When Sr2ZnMoO6 (space group I4/m) is calculated with HSE06, the calculated E<sub>gap</sub> is 3.6 eV. In the lab, it shows a band gap of 2.7 eV (powder, diffuse reflectance). When Ba<sub>4</sub>SbI<sub>5</sub> (space group Cmmm) is calculated with r²SCAN+rVV10, the net magnetic moment μ is 0.0 Bohr magnetons per atom. When CsTlIn<sub>2</sub>Te<sub>4</sub> (space group I422) is calculated with r2SCAN, the E<sub>f</sub> is -0.7 eV atom⁻¹. We ran r2SCAN on Sr<sub>2</sub>BiNiO<sub>6</sub> (space group I4/m) and found that its net magnetic moment μ is 0.0 Bohr magnetons per atom. When Rb<sub>3</sub>Mn<sub>2</sub>As<sub>2</sub>F (space group I4/mmm) is calculated with PBE, the E<sub>f</sub> is -0.9 eV atom⁻¹. When RbLiP2O6 (space group C2) is calculated with r2SCAN, the net magnetic moment μ is 0.0 Bohr magnetons per atom. When BPO4 (space group Pc) is calculated with r2SCAN, the E<sub>f</sub> is -2.5 eV atom⁻¹. We ran r²SCAN+U on MgMnO<sub>3</sub> ilmenite and found that its E<sub>f</sub> is -2.4 eV atom⁻¹. We ran r²SCAN+U on CuCoMnF6 (space group Pc) (remark: the magnetic order is undecided) and found that its maximum atomic magnetic moment μ<sub>max</sub> is 4.24 Bohr magnetons, its magnetic polarization J is 0.00 T and its E(lowest non-FM order) − E(FM) is -28 meV per magnetic atom. When Eu<sub>2</sub>PI (space group R-3m) is calculated with r2SCAN, the E<sub>f</sub> is -1.7 eV atom⁻¹. We ran r²SCAN+D4 on SbPO<sub>2</sub>F<sub>4</sub> (space group P2<sub>1</sub>) and found that its volume is 15 Å³/atom. We ran r2SCAN on KAlICl<sub>3</sub> (space group Pna2<sub>1</sub>) and found that its electronic dielectric permittivity ε<sub>el</sub> (r2SCAN meta-GGA) is 2.37. When U4BeSi3 (space group I4/mcm) is calculated with r2SCAN, the E<sub>f</sub> is -0.3 eV atom⁻¹. When cubic Laves phase YCo2 (space group Fd-3m) is calculated with r2SCAN, the volume is 15 Å³/atom. Experimentally, it has a volume of 15.65 Å³/atom (diffraction). We ran HSE06 on rock-salt KF and found that its calculated direct band gap is 8.26 eV. When KF (Fm-3m) is measured, the band gap is 10.9 eV (rocksalt, 80 K, direct, Γ15(3/2)-Γ1 interband threshold, optical absorption). When WOCl<sub>3</sub> (space group P4<sub>2</sub>/n) is calculated with r²SCAN+rVV10, the shear elastic modulus is 15 GPa and the tensile modulus is 37 GPa. When Mn<sub>3</sub>Os (space group Cmcm) is calculated with r2SCAN, the maximum atomic magnetic moment μ<sub>max</sub> is 3.51 Bohr magnetons, the magnetic polarization J is 0.76 T and the abs((N_↑ − N_↓)/(N_↑ + N_↓)) at E<sub>F</sub> is 42 %. We ran r2SCAN on Ga<sub>2</sub>SiSe<sub>4</sub> (space group I222) and found that its E<sub>f</sub> is -0.5 eV atom⁻¹. When A15 Mo3Ga (space group Pm-3n) is calculated with PBE, the E<sub>f</sub> is -0.2 eV atom⁻¹. Measurements on Mo3Ga (Pm-3n) find a formation enthalpy of -66.4 kJ/mol (powder, high-temperature direct synthesis calorimetry). We ran HSE06 on Ba<sub>3</sub>PbBr<sub>8</sub> (space group I4/mmm) and found that its calculated direct band gap is 4.64 eV. When BaLu<sub>2</sub>Te<sub>4</sub> (space group Cmcm) is calculated with HSE06, the calculated E<sub>gap</sub> is 1.1 eV. We ran r2SCAN on Ta2WC2 (space group I4/mmm) and found that its density is 15.33 g/cc, its E<sub>hull</sub> (compound itself excluded from the hull) is 130 meV/atom, its cohesive energy is 8.24 eV atom⁻¹ and its D(E<sub>F</sub>) is 0.29 per eV per atom. We ran r2SCAN on ThMnZnGe<sub>2</sub> (space group P4<sub>2</sub>/mmc) and found that its net magnetic moment μ is 0.0 Bohr magnetons per atom. When Cs<sub>2</sub>CoF<sub>5</sub> (space group P4/mmm) is calculated with r²SCAN+U, the maximum atomic magnetic moment μ<sub>max</sub> is 3.12 Bohr magnetons, the magnetic polarization J is 0.00 T and the E(lowest non-FM order) − E(FM) is -58 meV per magnetic atom. We ran r2SCAN on rutile-type RuO<sub>2</sub> and found that its maximum spin polarization of the current over all directions is 2 %, its max. AM spin splitting is 0.70 eV, its mean altermagnetic band splitting is 0.141 eV and its altermagnetic (AM) stabilisation energy ΔE = min(E<sub>non</sub>-AM) − min(E<sub>AM</sub>) is 26.2 meV per magnetic atom. We ran HSE06 on NaBaPtH<sub>5</sub> (space group Pmmm) and found that its E<sub>f</sub> is -0.5 eV atom⁻¹. We ran r2SCAN on Sr<sub>2</sub>SiO<sub>4</sub> (space group Pnma) and found that its E<sub>f</sub> is -3.2 eV atom⁻¹. Measurements on Sr2SiO4 (Pnma) find a formation enthalpy of -2305 kJ/mol (orthorhombic, 298 K). When KCdCl<sub>3</sub> (space group R-3m) is calculated with vdW-DF3-opt2, the E<sub>f</sub> is -1.6 eV atom⁻¹. In the lab, KCdCl3 (Pnma) shows a formation enthalpy of -844.7 kJ/mol (298 K, quoted from Glushko's handbook). When Pb<sub>3</sub>(AsO<sub>4</sub>)<sub>2</sub> (space group Cm) is calculated with PBE, the volume is 16 Å³/atom. In experiments on Pb3(AsO4)2 (P21/c), the volume is 15.04 Å³/atom (diffraction). We ran r2SCAN on Be(BF<sub>4</sub>)F (space group P2<sub>1</sub>2<sub>1</sub>2<sub>1</sub>) and found that its electronic dielectric permittivity ε<sub>el</sub> (r2SCAN meta-GGA) is 1.64. When CeIrGa (space group P4/nmm) is calculated with r2SCAN, the maximum atomic magnetic moment μ<sub>max</sub> is 0.97 Bohr magnetons, the magnetic polarization J is 0.23 T, the abs((N_↑ − N_↓)/(N_↑ + N_↓)) at E<sub>F</sub> is 18 % and the E(lowest non-FM order) − E(FM) is 0.0 meV per magnetic atom. We ran r2SCAN on GdAg3 (space group Pm-3m) and found that its bulk elastic modulus is 74 GPa.